Computed values

Formula & Symmetry & Case & experiment & Theory & Remark & Result \\
\hline
A15 V₃Ir & Pm-3n, cubic & - & - & PBEsol+DMFT & - & highest long-lived on-site d-electron moment in the paramagnetic (PM) phase 0.121 μ_B; highest instantaneous on-site magnetic moment of the d electrons 1.852 μ_B; quasiparticle mass enhancement 1.226 \\
In₂AlNSb₂ & P3m1, trigonal & - & - & PET-MAD-S 1.6 (machine-learned potential) & without LO-TO splitting & ω_max(Γ) 693 cm-1 \\
LuScIn & P4/nmm, tetragonal & - & - & PBEsol & - & electrical resistivity at 300 K 118 μΩ-cm \\
TiZr₂MoN₄ & P3m1, trigonal & on the lattice of TiNb2MoN4 & - & HSEsol & - & calculated bandgap 0.0 eV \\
NiAgIn₄ & P4/mmm, tetragonal & - & - & LDA & - & lowest optical-branch frequency at the BZ center (negative for an imaginary mode) 79.53 cm-1 \\
PtCu₃ & P6₃/mmc, hexagonal & - & - & PBEsol & - & transverse sound velocity vt of the polycrystalline aggregate 2.072 km/s; Debye temperature (elastic) 300.8 K \\
KZnAs & P4/nmm, tetragonal & - & - & N12 & - & calculated bandgap 0.2 eV \\
copper indium telluride & I-42d, tetragonal & - & band gap = 1.06 eV & HSE06 & - & calculated bandgap 1.0 eV \\
zinc-blende gallium(III) nitride & F-43m, cubic & at 12 GPa & GaN (P63mc) at ambient pressure: volume = 11.52 Å³/atom (diffraction) & Tersoff (force field) & - & cell volume per atom 11 Å³ per atom \\
ordered Ga₀.₂₅Sc₀.₂₅In₀.₅N & C2/m, monoclinic & - & - & r2SCAN & - & lowest optical-branch frequency at the BZ center (negative for an imaginary mode) 90.18 cm-1 \\
Li₂ZnGeS₂Se₂ & C2, monoclinic & - & - & HSE06 & doubtful & electron effective mass 0.25 m_0 \\
ordered LaAlSe₀.₅S₁.₅ & Pm, monoclinic & - & - & PBEsol & - & calculated bandgap 0.5 eV \\
GaAl₃BAs₅ & R3m, rhombohedral & - & - & GFN1-xTB (tight binding) & - & cell volume per atom 20 Å³ per atom \\
ScFePt₂ & C2/m, monoclinic & - & - & HSE06 & - & cell volume per atom 16 Å³ per atom \\
CaAuLi & Imm2, orthorhombic & - & - & PET-OMAD-S (machine-learned potential) & - & Voigt–Reuss–Hill shear modulus 17.05 GPa; modulus of elasticity (Hill average) 44.97 GPa; Hill-averaged Poisson ratio 0.319; longitudinal sound velocity vl (polycrystalline) 3.172 km/s; transverse sound velocity vt of the polycrystalline aggregate 1.636 km/s; Debye temperature (elastic) 197.0 K \\
NaNCO & Cmcm & - & - & GW (G0W0 from HSE06) & - & calculated smallest direct gap 8.768 eV \\